{"formula": "ordered Ta0.8Nb0.2N", "sg": "P-6m2", "xc": "DFT (LDA)", "density of states within about 0.2 eV of the Fermi energy [states/eV per atom]": 0.051}
{"formula": "zinc metastannate", "sg": "C2/m", "case": "under uniaxial strain of -2% in the [010] direction", "xc": "PET-OMat-S (machine-learned potential)", "strain energy per atom [meV per atom]": 3.578, "stress along the uniaxial loading direction (positive for tension) [GPa]": -4.503}
{"formula": "CaCr2PAs", "sg": "I4mm", "xc": "DFT (LDA)", "density of states within about 0.2 eV of the Fermi energy [states/eV per atom]": 0.936, "spin polarisation in the vicinity of the Fermi level [%]": 24.85, "largest atomic spin magnetic moment [Bohr magnetons]": 1.187}
{"formula": "Ca2WN2", "sg": "C2/m", "case": "+3% biaxial strain in the (100) plane", "xc": "SevenNet-0 (machine-learned potential)", "strain energy per atom [meV per atom]": 10.58, "mean biaxial stress (tension positive) [GPa]": 3.117}
{"formula": "ordered Hf0.5Ti0.5O2", "sg": "P2/c", "case": "(001) in-plane biaxial strain of +1.6%", "xc": "PET-OMat-S (machine-learned potential)", "strain energy per atom [meV per atom]": 5.939, "mean biaxial stress (tension positive) [GPa]": 5.110}
{"formula": "monoclinic ZrO2", "sg": "P21/c", "case": "-4.5% biaxial strain in the (001) plane", "xc": "HSE06@PBE", "calculated band-gap energy [eV]": 5.9, "observed": "unstrained ZrO2 (P21/c): band gap 5.5 eV"}
{"formula": "calcium scandium oxide Ca2Sc2O5", "sg": "Ima2", "xc": "DFT-PBE", "remark": "without LO-TO splitting", "highest Γ-point phonon frequency [cm⁻¹]": 708}
{"formula": "wurtzite InSb", "sg": "P63mc", "xc": "DFT-PBE", "cell volume per atom [Å^3/atom]": 36, "observed": "InSb (F-43m): volume 33.98 Å³/atom (diffraction)"}
{"formula": "NiCuIn intermetallic", "sg": "P3m1", "case": "at 15 GPa", "xc": "revPBE", "density of states within about 0.4 eV of the Fermi energy [states/eV per atom]": 0.461}
{"formula": "Ga2O3", "sg": "P3121", "xc": "DFT-PBEsol", "low-frequency dielectric constant": 11, "observed": "Ga2O3 (β, monoclinic, C2/m): static permittivity 10"}
{"formula": "ordered Si0.375Ge0.625", "sg": "Cm", "case": "(001) in-plane biaxial strain of +1%", "xc": "DFT-r2SCAN", "distance from silicon to the furthest atom in its first coordination sphere [Å]": 2.437, "strain perpendicular to the (001) plane [%]": -0.558}
{"formula": "WTi2VSi4", "sg": "Pmm2", "case": "-2.25% biaxial strain in the (001) plane", "xc": "SevenNet-l3i5 (machine-learned potential)", "remark": "doubtful: it relaxed to a cell whose proportions differ from the given one's by over 8%", "strain energy per atom [meV per atom]": 13.05, "mean biaxial stress (tension positive) [GPa]": -6.413}
{"formula": "Hf4Cr2CN", "sg": "P-3m1", "xc": "DFT-PBE", "density of states within about 0.2 eV of the Fermi energy [states/eV per atom]": 0.612, "spin polarisation in the vicinity of the Fermi level [%]": 1.66, "largest atomic spin magnetic moment [Bohr magnetons]": 2.503}
{"formula": "lithium tetrabromoaluminate", "case": "2D sheet", "xc": "DFT-PBE", "ionisation energy [eV]": 6.8}
{"formula": "Zr2TiTaSi8", "sg": "P2", "xc": "MACE-MPA-0 (machine-learned potential)", "remark": "without LO-TO splitting", "highest Γ-point phonon frequency [cm⁻¹]": 344}
{"formula": "α-germanium telluride", "sg": "R3m", "case": "(0001) biaxial strain, ε_∥ = -2.4%, ε_⊥ = 0", "xc": "DFT-PBEsol", "remark": "without LO-TO splitting", "highest Γ-point phonon frequency [cm⁻¹]": 121, "observed": "unstrained GeTe (rhombohedral, R3m): highest zone-centre phonon 122 cm⁻¹ (A1 mode, Raman)"}
{"formula": "SnBi2Te4", "sg": "I-4m2", "case": "-1% uniaxial strain along [001]", "xc": "MACE-MPA-0 (machine-learned potential)", "cell volume per atom [Å^3/atom]": 35}
{"formula": "magnesium vanadium nitride Mg4VN4", "sg": "P-43m", "case": "treated as non-magnetic", "xc": "DFT (LDA)", "remark": "doubtful", "density of states within about 0.4 eV of the Fermi energy [states/eV per atom]": 0.421}
{"formula": "molybdenum niobium nitride Mo2NbN3", "sg": "P-6", "case": "under uniaxial strain of -1.5% in the [0001] direction", "xc": "revTPSS", "density of states within about 0.2 eV of the Fermi energy [states/eV per atom]": 0.802}
{"formula": "ordered MoSe0.5S1.5", "case": "2D sheet, biaxially strained in plane by +1.6%", "xc": "DFT-PBE", "electron band mass [m_e]": 0.43}
{"formula": "4H-cadmium iodide", "xc": "rVV10", "cell volume per atom [Å^3/atom]": 37, "observed": "CdI2 (P3m1): volume 35.47 Å³/atom (diffraction)"}
{"formula": "titanium molybdenum nitride TiMoN2", "sg": "P3m1", "case": "(0001) in-plane biaxial strain of -1%", "xc": "PET-OMat-S (machine-learned potential)", "strain energy per atom [meV per atom]": 3.686, "mean biaxial stress (tension positive) [GPa]": -6.090}
{"formula": "Ti8CN3", "sg": "C222", "xc": "GFN1-xTB (tight binding)", "cell volume per atom [Å^3/atom]": 12}
{"formula": "ordered In0.5Ga0.5As0.75P0.25", "sg": "P3m1", "case": "(10-10) biaxial strain, ε_∥ = +3%, ε_⊥ = 0", "xc": "DFT-PBE", "remark": "doubtful: the gap is so narrow that the bands may be crossed or inverted", "calculated E_g^dir [eV]": 0.022}
{"formula": "Rb2Co3ZrF12", "sg": "R-3m", "xc": "PBE+U", "cell volume per atom [Å^3/atom]": 17}
{"formula": "SiSI2", "sg": "C2/m", "case": "under uniaxial strain of +1.5% in the [010] direction", "xc": "DFT-PBE", "density of states within about 0.2 eV of the Fermi energy [states/eV per atom]": 0.479}
{"formula": "Pb3Ge5", "sg": "C222", "xc": "LAK", "density of states within about 0.2 eV of the Fermi energy [states/eV per atom]": 0.447}
{"formula": "indium tantalum selenide InTaSe4", "sg": "P2/m", "xc": "PBE+D3(BJ)", "D_calc [g cm⁻³]": 7.025, "mean nearest-neighbour (NN) spacing [Å]": 2.617, "length of lattice vector a [Å]": 5.875, "cell length b [Å]": 3.651, "c-axis lattice parameter [Å]": 6.740, "conventional unit cell angle β [deg]": 90.56}
{"formula": "lithium manganese bismuth oxide Li2Mn3BiO8", "sg": "R-3m", "xc": "PBE+U", "largest atomic spin magnetic moment [Bohr magnetons]": 3.900}
{"formula": "SnPtS3Se", "sg": "P3m1", "case": "+0.8% biaxial strain in the (0001) plane", "xc": "optB88-vdW", "calculated band-gap energy [eV]": 0.5}
{"formula": "vanadium tin sulfide VSnS4", "sg": "P3m1", "case": "(0001) in-plane biaxial strain of +1%", "xc": "r2SCAN+rVV10", "net magnetization [Bohr magnetons per atom]": 0.2}
{"formula": "CuZn2GaS4", "sg": "I-42m", "case": "+2% uniaxial strain along [001]", "xc": "PBE+D3(BJ)", "directionally averaged hole effective mass (harmonic mean) [m_e]": 0.434}